Computed values

ordered ZrI1.5Br1.5 (Pm, No. 6) (at 1 GPa) was studied in PBE+D3(BJ), where its maximum first-shell I–neighbour separation r_max equals 2.886 Å and its relative volume change equals -6.316 %.
Sn5Ge (Cm, No. 8) (biaxially strained by +3.6% in the (010) plane, cell otherwise fixed) was studied in DFT (PBE), where its electronic DOS in a window of about ±0.4 eV centered on the Fermi energy equals 0.161 states/eV per atom, its elastic strain energy equals 21.95 meV atom⁻¹ and its mean in-plane stress σ∥ (positive = tensile) equals 2.553 GPa.
half-Heusler LiMgP (F-43m) was studied in GW (G0W0 from PBEsol), where its calculated minimum direct band gap equals 3.451 eV.
Na2V4O9 (C2/m, No. 12) was studied in PBE+U, where its atomic volume equals 12.4 Å³ per atom.
Within HSE06+D3(BJ), zinc(II) oxide (P63/mmc, No. 194) is found to have a calculated minimum direct band gap of 2.330 eV. When ZnO (P63mc) is measured, the band gap is 3.28 eV (powder, 300 K, photoluminescence).
beta-quartz silicon dioxide (+1% equibiaxial strain in (11-20)) was studied in PET-OMat-S (machine-learned potential), where its elastic strain energy equals 1.845 meV atom⁻¹ and its mean in-plane stress σ∥ (positive = tensile) equals 2.100 GPa.
Ru2CoNi2Si10 (R3m, No. 160) was studied in r2SCAN meta-GGA, where its atomic volume equals 13.6 Å³ per atom.
ScZr2TaO8 (I-4, No. 82) was studied in DFT (PBE), where its formation energy equals -3.27 eV atom⁻¹.
Within HSE06@PBE, a two-dimensional structure of thallium gallium ditelluride is found to have a calculated VBM–CBM gap of 1.27 eV.
rock-salt scandium mononitride (+2% equibiaxial strain in (001)) was studied in AM05, where its atomic volume equals 11.5 Å³ per atom. When unstrained ScN (Fm-3m) is measured, the volume is 11.46 Å³/atom (diffraction).
Within r2SCAN meta-GGA, ScYO3 (R3c, No. 161) (-0.75% axial strain in the [0001] direction) is found to have a calculated minimum direct band gap of 5.057 eV.
TaMoSn2S8 (Pmm2, No. 25) (+0.5% equibiaxial strain in (010)) was studied in r²SCAN+D3(BJ), where its unit-cell parameter a equals 3.439 Å, its unit cell dimension b equals 12.01 Å, its c equals 6.191 Å, its crystal density equals 5.005 g/cm³, its average nearest-neighbor distance equals 2.475 Å and its shortest Ta–X distance (X in the first shell) equals 2.467 Å.
Within DFT (PBE), ZnAl2 (P-3m1, No. 164) (-2% equibiaxial strain in (0001)) (remark: doubtful: the k-mesh, or the interpolation on it, may be too coarse) is found to have a c of 7.064 Å, a crystal density of 4.224 g/cm³, a maximum first-shell Zn–neighbour separation r_max of 2.836 Å and a (0001) out-of-plane strain of 1.049 %.
InGa3Sb4 (Pmm2) was studied in PET-OMAD-S (machine-learned potential), where its bulk elastic modulus equals 46 GPa.
Cd3S2Se (P3m1, No. 156) (-0.75% equibiaxial strain in (0001)) was studied in DFT (PBE), where its hole effective mass (harmonic mean over directions) equals 0.312 m0, its elastic strain energy equals 0.928 meV atom⁻¹ and its mean in-plane stress σ∥ (positive = tensile) equals -0.647 GPa.
Within DFT (PBE), Ti4C3N (R-3m) (-0.75% biaxial strain in the (0001) plane) is found to have an atomic volume of 9.9 Å³ per atom.